Computed values

* SnSiCS, 2D form, bilayer, parallel stacking, Sn over S: PBEsol (remark: doubtful: the gap is so narrow that the bands may be crossed or inverted) calculated smallest direct gap 0.420 eV
* Heusler Co$_2$FeGe (Fm-3m, #225): r2SCAN largest spin moment on one atom 3.111 μB
* InGa$_2$N$_3$ (Imm2, #44): PET-MAD-S 1.6 (machine-learned potential) volume 12.6 Å³/atom
* Co$_2$NiPtCu$_4$ (P4mm, #99), (2+2) SL: PBE volume 12.1 Å³/atom
* Li2VSe2 (Fmm2): PBEsol density of states within about 0.4 eV of the Fermi level 0.529 states/eV per atom, spin polarisation near the Fermi level 73.71 %, largest spin moment on one atom 2.514 μB
* Tl$_2$O, 2D form: PBEsol calculated band gap 0.74 eV
* SrPdPt (Imma, #74), (1+1) SL: r2SCAN density 10.71 g/cm³, mean distance to the nearest neighbour 2.922 Å, lattice constant a 5.511 Å, lattice constant b 5.572 Å, lattice constant c 7.862 Å, mean distance from Pt to its 6 nearest neighbours 2.769 Å
* SnPbGe$_2$P$_2$As$_2$ (Cm, #8), (1+1) SL: PBEsol volume 21.3 Å³/atom
* BiSbTe$_3$, 2D form, two monolayers stacked with a 180° twist, tellurium above tellurium: HSE06 calculated band gap 1.00 eV
* wurtzite InP (P6$_3$mc, #186): PBE mean electron mass 0.04 m_e; vs expt.: InP (P63mc): electron mass = 0.078 m_e (nanostructure, along c, magneto-photoluminescence up to 29 T)
* AgInTe$_2$ chalcopyrite: LDA volume 31.6 Å³/atom; vs expt.: volume = 33.02 Å³/atom (diffraction)
* WS$_2$, 2D form, bilayer, 180° twist, S above a hollow site: LDA calculated band gap 1.38 eV